DFT results

According to PBE, Ag2GaSn [P-6m2, No. 187] has a density of electronic states g(E) within roughly 0.2 eV on either side of the Fermi level of 0.380 states/eV per atom. At the PBE level, WSb2 [Pnnm, No. 58] shows a density of electronic states g(E) within roughly 0.2 eV on either side of the Fermi level of 0.786 states/eV per atom. According to PBEsol, CoNi3GeSi3 [Pm, No. 6] ((001) plane strained biaxially by -1%) has an elastic strain energy of 2.395 meV/atom and a mean biaxial stress (tension positive) of -3.176 GPa. According to PET-OMat-S (machine-learned potential), Ti2ReRu [Fm-3m, No. 225] (remark: without LO-TO splitting) has a top zone-centre optical mode of 283 cm-1. At the WC level, KTaO3 [Pm-3m, No. 221] (-1.5% uniaxial strain parallel to [110]) shows a calculated smallest valence-to-conduction band gap at the same k-point of 2.675 eV. As measured, unstrained KTaO3 (Pm-3m) has a smallest direct gap of 4.35 eV (single crystal, spectroscopic ellipsometry). At the MACE-MPA-0 (machine-learned potential) level, AuAlO2 [P3m1, No. 156] shows an atomic volume of 13.6 Å3/atom. According to PBE+D3, double perovskite Cs2CuBiCl6 [Fm-3m, No. 225] (under 8 GPa pressure) has a hole effective mass (harmonic mean over directions) of 0.364 m₀. According to PBE+U, BaGd2PtO5 [P4/mbm] has an atomic volume of 14.8 Å3/atom. Measurements on it find a volume of 14.40 Å³/atom (diffraction). At the PW91 level, VCr2AlO6 [R3, No. 146] (remark: not the ground state) shows a highest spin magnetic moment among all atomic sites of 2.895 Bohr magnetons. At the PBEsol level, C5Si [P-3m1, No. 164] shows a calculated smallest valence-to-conduction band gap at the same k-point of 2.644 eV. At the PBEsol level, Fe5Co2Pd2Ni [Amm2] (-1% uniaxial strain along [100]) shows a calculated bandgap energy of 0.00 eV. According to PBE, Ti4CN3 [Cmmm, No. 65] (+1.2% uniaxial strain parallel to [001]) has a maximum first-shell N–neighbour separation r_max of 2.153 Å and a mean transverse normal strain of -0.261 %.